First-principles data

hybrid DFT (HSE06) gives AgAlSe2O8 [C2/m] (at 6 GPa) a volume of 12.0 Å³ per atom.
DFT (r2SCAN) predicts that Ru₃TiCN₃ [#156] has an energy of formation of -0.05 eV per atom.
DFT (r2SCAN) predicts that Au₂Ag₄Pd₃Mn₂ [#12] (spins ferromagnetic) has an energy of formation of -0.21 eV per atom.
DFT (PBEsol) gives bcc aluminum (at 5 GPa) a density of states within about 0.2 eV of the Fermi level of 0.404 states/eV per atom and a mean Fermi velocity of 16.09 10⁵ m/s.
PET-OMAD-S (machine-learned potential) gives Cs4CuHgAs2 [C2/m] a volume of 35.0 Å³ per atom.
DFT (PBEsol) predicts that Pd₅Co₃ [#123] has a volume of 13.2 Å³ per atom.
HSE06+D3 predicts that C6H8O4 [P1] (+3.6% biaxial strain in the (010) plane) has a lattice constant a of 4.597 Å, a lattice constant b of 4.448 Å, a lattice constant c of 8.410 Å, a density of 1.474 g/cm³, a mean distance to the nearest neighbour of 1.093 Å and a shortest distance from O to its first shell of neighbours of 0.973 Å. Measurements on C6H8O4 (P1) find a = 4.558, b = 4.747, c = 8.15 Å (293 K, X-ray diffraction, on the paper's own axes).
MACE-MPA-0 (machine-learned potential) predicts that Ni₃Pt₂Ge₄ [#156] has a volume of 15.2 Å³ per atom.
DFT (PBEsol) predicts that CuCoMg₂N₂ [#47] has a net moment of 0.00 μB per atom.
rVV10 predicts that ReWNb₂S₈ [#25] (on the lattice of Nb2WReSe8) (remark: doubtful: two programs disagree under rVV10) has a largest spin moment on one atom of 0.207 μB.
HSE06+D3 predicts that ordered HfPtS₁.₅Se₂.₅ [#156] (+1% uniaxial strain along [1-100]) has a calculated band gap of 0.80 eV.
vdW-DF3-opt2 predicts that α-arsenic (-1% uniaxial strain along [1-100]) has an energy relative to the unstrained cell of 0.618 meV/atom and a uniaxial stress, positive in tension of -0.854 GPa.
sX-LDA predicts that aluminum antimonate [#63] has a calculated smallest direct gap of 3.086 eV.
hybrid DFT (HSE06) gives Cu₄EuP₃ [#123] a calculated band gap of 0.00 eV.
DFT (PBEsol) predicts that beta-USi2 [P6/mmm] (+1% biaxial strain in the (10-10) plane) has a density of states within about 0.2 eV of the Fermi level of 1.822 states/eV per atom, a mean Fermi velocity of 1.724 10⁵ m/s, a spin polarisation near the Fermi level of 44.55 %, a largest spin moment on one atom of 1.299 μB, an energy relative to the unstrained cell of 1.708 meV/atom and a mean in-plane stress, positive in tension of 1.679 GPa.
PET-OMAD-S (machine-learned potential) predicts that Ga₃Ag₄ZnSr₂ [#115] has an energy of formation of -0.30 eV per atom.
vdW-DF2 predicts that ZnPt₂Si₂ [#12] has a bulk modulus of 100 GPa.
DFT (r2SCAN) predicts that Rh₃TiZr₂ [#71] has a longest distance from Ti to its first shell of neighbours of 2.693 Å.
r2SCAN+rVV10 predicts that Bi3PTe6 [R3m] has a mean electron mass of 0.16 electron masses.
DFT (r2SCAN) gives NbSiC₂ [#26] a density of states within about 0.2 eV of the Fermi level of 0.388 states/eV per atom.
DFT (r2SCAN) predicts that CoHf₄Se₈ [#12] has a density of states within about 0.4 eV of the Fermi level of 0.281 states/eV per atom, a spin polarisation near the Fermi level of -3.14 % and a largest spin moment on one atom of 1.901 μB.
WC gives CuBa [#62] (remark: doubtful: it includes the strain energy of another functional's geometry) an energy of formation of 0.03 eV per atom.
r2SCAN+rVV10 predicts that xenon [#225] (at 4 GPa) has a volume of 41.5 Å³ per atom.
r2SCAN+D3(BJ) predicts that Sn₄HfSe₁₀ [#164] (-4.5% uniaxial strain along [1-100]) has a calculated band gap of 0.32 eV.
DFT (PBEsol) predicts that Fe2Mo [P63/mmc] (remark: doubtful) has a spin polarisation near the Fermi level of 9.72 % and a largest spin moment on one atom of 1.020 μB.
r2SCAN+SOC gives NbLa₃O₇ [#62] (-1.2% biaxial strain in the (100) plane) a hole mass (harmonic mean over directions) of 2.360 m_e.
hybrid DFT (HSE06) predicts that PbCaK₂I₆ [#225] (on the lattice of K2CaPbBr6) has a calculated band gap of 3.82 eV.
SOGGA11-X predicts that CrTlF₆ [#148] (+0.75% biaxial strain in the (0001) plane) has a largest spin moment on one atom of 2.862 μB.
DFT-LDA gives rock-salt BaS [Fm-3m] (+2.4% biaxial strain in the (111) plane) an energy relative to the unstrained cell of 7.584 meV/atom and a mean in-plane stress, positive in tension of 1.701 GPa.
DFT (PBEsol) gives In4NAs3 [Pmm2] a volume of 24.4 Å³ per atom.
PET-MAD-S 1.6 (machine-learned potential) predicts that TiLaNO₂ [#24] (+2% biaxial strain in the (001) plane) has an energy relative to the unstrained cell of 10.87 meV/atom and a mean in-plane stress, positive in tension of 6.876 GPa.
vdW-DF gives LuHI2 [P63/mmc] (remark: without LO-TO splitting) a top optical phonon of 893 cm⁻¹.